DFT-r2SCAN gives MnNi3S4 (P-43m) a unit-cell edge length a of 5.107 Å.

HISS gives the (110) surface plane of hafnium zirconium nitride (Hf₂Zr₃N₅) (#139) (9.1 Å film) (remark: doubtful: it includes the strain energy of another functional's geometry) a γ_surf of 1.74 J m⁻².

DFT-PBEsol gives intermetallic NiCu₃ (#123) a density of states N(E) averaged over approximately EF ± 0.2 eV of 0.587 states/eV per atom and a Fermi velocity averaged over the Fermi surface of 4.853 10⁵ m/s.

DD-r²SCANH predicts that a Re_In center (site 1 of 2) in ε-indium monoselenide (#187) (6.25% Re) (remark: doubtful: the moment doesn't fit the electron count, so bands are partly filled on this k-mesh) has a calculated width of the largest electronic gap close to EF of 0.612 eV, a calculated HOMO-LUMO gap of 0.000 eV, a cell spin magnetic moment of 1.5 Bohr magnetons and a largest local spin magnetic moment μ_spin of 1.276 Bohr magnetons. In experiments on undoped InSe (P-6m2), the band gap is 1.31 eV (4 K, near-band-edge photoluminescence peak).